HSE06 hybrid DFT run on manganese ditelluride (MnTe₂) [Pa3̄, no. 205] finished: total magnetic moment per atom = 0.3 μ_B/atom
GFN1-xTB (tight binding) run on ordered Si₀.₃₇₅Ge₀.₆₂₅ [P4̄3m, no. 215], neutral Va_Ge defect (next to 4 Ge), 32-atom cell finished: computed width of the largest electronic gap close to E_F = 0.325 eV, computed HOMO-LUMO energy gap ΔE_HL = 0.000 eV
r2SCAN meta-GGA run on Al₃NPAs(010) surface [Imm2, no. 44], 7.4 Å film finished: computed electronic band gap = 1.1 eV
PET-OMat-S (machine-learned potential) run on NbSi₃C₄ [P3m1, no. 156] finished: elastic stiffness constant C44 = 64.92 GPa, Voigt-Reuss-Hill Poisson ratio ν_VRH = 0.266
DFT (PBE) run on wolfram (W) finished: volume = 16 Å³/atom [experiment: volume 15.85 Å³/atom (diffraction)]
DFT (PBEsol) run on NiPtSi(110) surface [F4̄3m, no. 216], 7.8 Å film finished: nearest-neighbor distance averaged over all atoms = 2.341 angstrom, height difference between the highest and lowest nuclei in the film = 5.923 angstrom, shortest interatomic distance d_min = 2.317 angstrom
DFT (PBEsol) run on ZnSiSb₂ [R3m, no. 160] finished: cell length a = 4.270 angstrom, unit-cell edge length c = 20.72 angstrom
PET-OMat-S (machine-learned potential) run on C15 Mo₂Hf, neutral Va_Hf defect, 24-atom cell, Mo-rich finished: formation energy E_f = 4.4 eV
HSE06 hybrid DFT run on 2H-indium monoarsenide(101̄0) surface, 11.3 Å film finished: computed minimum direct band gap = 1.107 eV [experiment: InAs (wurtzite, P63mc): band gap 0.44 eV (nanostructure, 300 K, polarized photocurrent spectroscopy)]
PET-OMat-S+D3(BJ) (machine-learned potential) run on WSeTe [R3m] finished: volume = 22 Å³/atom
SevenNet-0 (machine-learned potential) run on MoGeSi [Cmcm] finished: lowest zone-center optical phonon frequency (negative if imaginary) = 82.63 1/cm
r2SCAN meta-GGA run on tetragonal lanthanum orthoniobate(001) surface, 11.7 Å film (remark: doubtful: it includes the strain energy of another functional's geometry) finished: E_surf = 0.8 J/m2
HSE06 hybrid DFT run on aluminium antimonide (AlSb), (110) surface plane, 15.2 Å film finished: electron affinity (EA) = 4.1 eV [experiment: electron affinity 3.65 eV (single crystal, (110) face, photoelectric threshold minus gap)]
DFT (PBE) run on Mo₃PtTe₄Se₄ [Pm, no. 6] (remark: doubtful: it includes the strain energy of another functional's geometry) finished: alloy formation enthalpy from the Pmm2 parent compounds PtMo₃Te₈ and PtMo₃Se₈ = 2.432 meV/atom
WC run on Mo3Te4Se2, sheet finished: electron affinity (EA) = 3.7 eV
PW91 run on ditantalum pentoxide (Ta₂O₅) [Cmmm, no. 65], (100) surface plane, 3.9 Å film finished: valence band maximum below the vacuum level = 6.8 eV
DFT (PBE) run on Al₂Cu₃(001) surface [C2/m, no. 12], 12.9 Å film finished: E_surf = 1.4 J/m2
DFT-LDA run on WSSe [P-3m1], sheet, 1 layer (remark: doubtful) finished: electron affinity (EA) = 4.2 eV
DFT (PBEsol) run on LaLuS3 [P21/m], (100) surface, 20.6 Å film finished: electron affinity (EA) = 3.7 eV
DFT (PBE) run on Ag₂Na₃Cl₅ [C2/m, no. 12], Li_Na defect (site 1 of 2), 1 in 9 finished: computed width of the largest electronic gap close to E_F = 2.659 eV, computed HOMO-LUMO energy gap ΔE_HL = 2.659 eV
DFT (PBEsol) run on YScInN3 [P3m1], neutral Y-on-In antisite, 24-atom cell finished: computed width of the largest electronic gap close to E_F = 0.892 eV, computed HOMO-LUMO energy gap ΔE_HL = 0.892 eV
PBE+D3(BJ) run on Ga2TeSe [R3m], sheet, 2 layers (remark: doubtful) finished: valence band maximum below the vacuum level = 4.8 eV
DFT (PBE) run on Ca₂F₃Cl [R3m, no. 160] finished: volume = 17 Å³/atom
r2SCAN meta-GGA run on ZnGaPS [R3m], neutral Ga vacancy, 28-atom cell finished: average outward displacement of the defect's nearest neighbors = 0.014 angstrom, largest host-atom relaxation distance = 0.182 angstrom
mBJ run on GeSi5N8 [Pm], C substituting for N (site 5 of 8), 12.5% C finished: net spin magnetization integrated over the cell = 1 μ_B, highest spin moment of any atom = 0.403 μ_B
r2SCAN meta-GGA run on NbTiGeSi₃(100) surface [C2, no. 5], 4.2 Å film finished: DOS within ~0.2 eV of E_F = 0.462 states/eV per atom
DFT (PBE) run on Cu2InAl3 [Fmm2], (110) surface, 4.3 Å film finished: nearest-neighbor distance averaged over all atoms = 2.532 angstrom, height difference between the highest and lowest nuclei in the film = 3.871 angstrom, shortest interatomic distance d_min = 2.449 angstrom
DFT-LDA run on ordered NiGe₀.₅Si₀.₅(010) surface [Pmc2₁, no. 26], 16.9 Å film finished: work function = 4.5 eV
DFT (PBE) run on Al₂Ga₆AsP₅Sb₂ [Pm, no. 6] finished: mean interatomic distance between arsenic and its 4 nearest neighbouring atoms = 2.489 angstrom, mean interatomic distance between phosphorus and its 4 nearest neighbouring atoms = 2.427 angstrom
PET-OMat-S (machine-learned potential) run on Ni₂HfSi₂(100) surface [I4/mmm, no. 139], 3.7 Å film finished: E_surf = 2.0 J/m2
PET-OMAD-S (machine-learned potential) run on ordered W₀.₇₅Mo₀.₂₅O₃ [P4, no. 75], Ta_W defect (site 3 of 3), 1 in 6 finished: substitutional energy = -0.8 eV
rSCAN run on YTeCl(112̄0) surface [P6₃mc, no. 186], 8.5 Å film finished: electron affinity (EA) = 3.5 eV